r2SCAN gives BaPdO3 in P6_3mc (+1.2% strain applied along the [11-20] axis) a strain energy per atom of 0.706 meV/atom and a tension-positive uniaxial stress of 1.234 GPa. HSE06 gives BaSrZnGe in Amm2 a formation energy of -0.41 eV per atom. r2SCAN predicts that Ca2AuZn2 in Immm has a lowest zone-center optical phonon frequency (negative if imaginary) of 62.19 cm-1, an electron-phonon coupling constant λ of 0.412 and a mean free path of electrons at 300 K of 7.330 nm. r2SCAN gives Pb2AlTaO6 in Fm-3m a lowest zone-center optical phonon frequency (negative if imaginary) of 13.47 cm-1. PET-OMAD-S (machine-learned potential) gives CuAu-ordered CuInS2 in P-4m2 (remark: without LO-TO splitting) a highest phonon wavenumber at q = 0 (without LO–TO splitting) of 298 cm-1. Measurements on CuInS2 (I-42d) find a highest zone-centre phonon of 328 cm⁻¹ (infrared spectroscopy). PBEsol gives HfZrTi2N4 in I4/mmm a mean density of states in a window of roughly ±0.2 eV centred on E_F of 0.397 states/eV per atom, a G_Hill of 180.2 GPa, a VRH Young's modulus of 445.4 GPa, an elastic constant C11 of 613.9 GPa, an elastic constant C12 of 112.7 GPa and an elastic constant C13 of 113.1 GPa. PBEsol gives NbMnRu2 in P4/mmm an elastic constant C12 of 125.9 GPa, an elastic constant C13 of 212.7 GPa, an elastic constant C33 of 344.0 GPa, an elastic constant C44 of 143.3 GPa, a maximum site-projected spin moment of 3.280 μB and a ν_VRH of 0.306. optB86b-vdW predicts that Rh3Ag2Sb in P-3m1 (+2.4% biaxial strain in the (0001) plane) has a mean density of states in a window of roughly ±0.2 eV centred on E_F of 0.955 states/eV per atom. PBEsol gives ordered Mo0.5W0.5V2 in F-43m a lowest zone-center optical phonon frequency (negative if imaginary) of 163.4 cm-1. BEEF-vdW gives RhIn2 in Fm-3m a calculated band gap of 0.00 eV. r2SCAN gives CdSc2ZrO in P4/mmm a volume per atom of 17.5 Å³/atom. PBEsol predicts that ordered Ga0.25Al0.75 in Cmmm has an electron-phonon coupling constant λ of 0.572 and a mean free path of electrons at 300 K of 14.09 nm. r2SCAN gives Al2BP2As in P3m1 (biaxially strained by -0.5% in the (10-10) plane) a lowest zone-center optical phonon frequency (negative if imaginary) of 95.71 cm-1, a Tr(κ_L)/3 at 300 K of 46.88 W/(m K), a lattice thermal conductivity κ_⊥ (normal to c) at 300 K of 50.47 W/(m K), a lattice thermal conductivity κ_L along c at 300 K of 39.71 W/(m K) and an isotropic average of the lattice thermal conductivity tensor at 300 K in the absence of isotopic disorder of 47.23 W/(m K). r2SCAN+D3(BJ) predicts that HfZrTiS6 in Cm (-1.2% strain applied along the [010] axis) has a calculated band gap of 0.68 eV. PET-MAD-S 1.6 (machine-learned potential) gives AgHg2InTe2Se2 in Fmm2 a bulk elastic modulus of 42 GPa. PBEsol predicts that Cs2InBiI6 in R-3 has a volume per atom of 47.0 Å³/atom.